First-principles data

Formula, Space group, System, Functional, Remark, Result, measured
Sn4Si2TeSe, P-6m2, -, HSE12, -, volume 24.6 Å^3/atom, -
YLuTi2O6, P-3m1, -, HSE06, "doubtful: a missing or small moment may come from starting with too little spin, or none", max. atomic spin moment ms 0.001 μB, -
orthorhombic AgTlMnTe₂, F222, external pressure of 0.5 GPa, r2SCAN, -, volume 28.7 Å^3/atom, -
rhombohedral ScRh₄In₃, R3̄m, -, HSE06, -, DOS within ~0.2 eV of EF 0.288 states/eV per atom; isotropic shear modulus μ (Hill approximation) 73.61 GPa; E_Hill 192.9 GPa; single-crystal elastic constant C11 276.3 GPa; single-crystal elastic constant C12 123.0 GPa; single-crystal elastic constant C13 106.3 GPa, -
monoclinic C₆H₃F₃, C2/c, external pressure of 1 GPa, r2SCAN+D3(BJ), -, volume 9.9 Å^3/atom, "C6H3F3 (C2/c) at ambient pressure: volume 11.65 Å³/atom (233 K, diffraction)"
monoclinic C₆H₈N₈O₈, C2/m, -, HSE06+D3, -, volume 9.6 Å^3/atom, "volume 9.69 Å³/atom (294 K, diffraction)"
CdI2-type HfSe₂, -, uniaxially strained by +3% along [11̄00], HLE17, -, calculated electronic band gap 0.87 eV, "unstrained HfSe2 (CdI2 type, P-3m1): band gap 1.13 eV (indirect, optical absorption)"
tetragonal LaMnAl₆, P4/mmm, -, HSE06, doubtful, isotropic shear modulus μ (Hill approximation) 39.86 GPa; E_Hill 100.8 GPa; single-crystal elastic constant C11 131.4 GPa; single-crystal elastic constant C12 27.01 GPa; single-crystal elastic constant C13 54.17 GPa; single-crystal elastic constant C33 107.5 GPa, -
tetragonal Zr₂Co₂Sn, P4/mbm, uniaxially strained by +1.5% along [001], MACE-MPA-0 (machine-learned potential), -, E_strain 1.009 meV/atom; uniaxial stress (tension positive) 1.216 GPa, -
orthorhombic YAuOS, Cmme, +1% (001) biaxial strain, HSE06, -, longest Y bond length in the first coordination shell 2.258 angstrom; strain along the (001) plane normal -0.976 %, -
ScGaAl2As4, C2/m, -, HSE06, -, calculated electronic band gap 0.00 eV, -
monoclinic C₆H₆IAs, P2₁/m, -, r2SCAN+D3(BJ), -, volume 13.7 Å^3/atom, -
C20H14MnO10, P-1, -, HSE06, -, calculated electronic band gap 2.37 eV, -
orthorhombic Sc₆AlGaO₂, Fmmm, uniaxially strained by -0.5% along [010], r2SCAN, -, volume 16.9 Å^3/atom, -
rhombohedral ZrGeO₄, R3̄m, -, rigid-ion Morse (force field), -, volume 10.1 Å^3/atom, ZrGeO4 (I41/a): volume 10.41 Å³/atom (diffraction)
hexagonal Ni₈CuAu₃, P6̄m2, -, PBEsol, -, DOS within ~0.4 eV of EF 1.722 states/eV per atom; spin polarization P close to the Fermi level -42.64 %; max. atomic spin moment ms 0.443 μB, -
tetragonal Cu₅SnSi, P4/mmm, uniaxially strained by -2% along [110], MS1, -, DOS within ~0.2 eV of EF 0.278 states/eV per atom, -
HfTiZr2O2, Pm, Pm order with 46% unlike pairs, HSE06, -, DOS within ~0.4 eV of EF 0.252 states/eV per atom, -
tetragonal Nb₄Ir₄Ga₂BiSb, I4̄, strained +6.75% in shear between [110] and [001], PBEsol, doubtful, electron effective mass 0.25 m_0, -
rhombohedral LiTiPb₂O₆, R3, +3% axial strain along [11̄00] at fixed cross-section, HSE06, -, calculated electronic band gap 0.00 eV, -
GeSeTe, -, atomically thin sheet, r2SCAN+rVV10, -, DOS within ~0.2 eV of EF 0.527 states/eV per atom, -
Co2Ni, P-3m1, on the lattice of Co2Pt, LDA, -, DOS within ~0.2 eV of EF 1.214 states/eV per atom; average electron speed at the Fermi level 2.765 10⁵ m/s; spin polarization P close to the Fermi level -71.85 %; max. atomic spin moment ms 1.735 μB, -
HfSnS4, P-3m1, -, r2SCAN, -, electron effective mass 0.55 m_0, -
Ag4PdCu3, C2/m, -, PBEsol, -, volume 14.5 Å^3/atom, -
rhombohedral PtP, R3̄m, -, r2SCAN-L, doubtful: it includes the strain energy of another functional's geometry, formation enthalpy -0.19 eV atom⁻¹, -
orthorhombic Ti₂TaRu₃, Cmmm, -, LDA (VWN), -, DOS within ~0.2 eV of EF 0.698 states/eV per atom, -
cubic ZnAs₂, Pa3̄, -, PBEsol, -, formation enthalpy 0.12 eV atom⁻¹, ZnAs2 (P21/c): formation enthalpy -7.6 kcal/mol (298 K)
tetragonal SrVAlS₄, P4/nbm, -, PET-OMat-S (machine-learned potential), -, bulk modulus K 32 GPa, -
monoclinic Co₂NiCu₂, C2/m, -, EAM (force field), -, bulk modulus K 148 GPa, -
In3Ga3PSb5, Pmm2, -, TPSS, -, DOS within ~0.4 eV of EF 0.415 states/eV per atom, -
orthorhombic Cs₂ZnSi, Cmcm, -3% (001) biaxial strain, LDA, -, harmonic mean of the directional hole effective masses 0.521 m_0, -
rhombohedral HfTi₂Cr₂N₅, R3̄m, -, HSE06, not the ground state, volume 9.6 Å^3/atom, -